Computed values

- Cd₃SSeTe (Imm2, No. 44): B3LYP computed band gap 1.65 eV
- NaSH (P4/nmm): PBE0@PBE computed band gap 5.00 eV
- monoclinic PbTe<sub>3</sub>S (Cm): rev-vdW-DF2 computed band gap 0.00 eV
- InAlP2 (P-4m2): PBEsol0 computed band gap 2.88 eV; vs expt.: Al0.5In0.5P (alloy, F-43m): smallest direct gap 2.61 eV (film, 6e+17 carriers per cm³, p-type cladding layer in laser structure, photoreflectance)
- Mg2CdFeO4 (P4/mmm): HSE06 hybrid DFT computed band gap 0.00 eV
- trigonal strontium zinc antimonide SrZn<sub>2</sub>Sb<sub>2</sub> (P-3m1): PBE+rVV10L computed band gap 0.00 eV; vs expt.: band gap 0.27 eV (polycrystal, thermal gap from the Seebeck maximum)
- KYTi2O6 (Amm2), on the lattice of KYHf2O6: r2SCAN meta-GGA computed band gap 2.70 eV
- orthorhombic MnFeCoPd intermetallic (Amm2), -1.5% (001) biaxial strain: DFT (PBE) computed band gap 0.00 eV
- monoclinic ordered Cd<sub>0.5</sub>Zn<sub>0.5</sub>Se<sub>0.5</sub>Te<sub>0.5</sub> (Pm), +2% (001) biaxial strain: DFT-LDA computed band gap 0.30 eV
- hafnium zirconium titanium selenide HfZrTiSe<sub>6</sub>, ultrathin sheet, both in-plane lattice constants changed by +1.5%: DFT (PBEsol) computed band gap 0.16 eV
- 2H-SiC (P63mc), started as wurtzite: rev-vdW-DF2 computed band gap 2.29 eV; vs expt.: band gap 3.2 eV (2H)
- Sc2BiO4Cl (P4/mmm): HSE06 hybrid DFT computed band gap 3.53 eV
- trigonal MoSnS<sub>2</sub>Se<sub>2</sub> (P3m1): rev-vdW-DF2 computed band gap 0.00 eV
- rhombohedral gallium iron oxide GaFeO<sub>3</sub> (R32): DFT (PBEsol) (remark: not the ground state) computed band gap 0.00 eV; vs expt.: GaFeO3 (orthorhombic Pna21): band gap 2.2 eV (powder, 300 K, UV-vis diffuse reflectance)
- tetragonal ordered W<sub>0.75</sub>Mo<sub>0.25</sub>O<sub>3</sub> (P4): HSE06@PBE computed band gap 2.05 eV
- rhombohedral GaBAsP (R3m): r2SCAN meta-GGA computed band gap 0.94 eV